C4H10ClNO (P-1): theory against experiment

Volume: calculated: r2SCAN+rVV10 8.74 Å³/atom | expt.: 9.23 Å³/atom (diffraction)